DFT results

At the rev-vdW-DF2 level, Pt$_3$SeS$_3$Te$_2$ (space group P3m1, #156) (P3m1 atomic arrangement with 33% mixed pairs) shows an atomic volume of 20.3 A^3/atom.
According to r²SCAN, LaTa$_3$O$_9$ (space group Pnma, #62) has an atomic volume of 12.2 A^3/atom. Measurements on it find a volume of 12.11 Å³/atom (diffraction).
According to optB86b-vdW, MgIrLi$_2$ (space group P4/mmm, #123) has an atomic volume of 14.8 A^3/atom.
At the HSE level, CrCo2 (space group Cmcm) (-2% biaxial strain in the (001) plane) shows an atomic volume of 9.8 A^3/atom.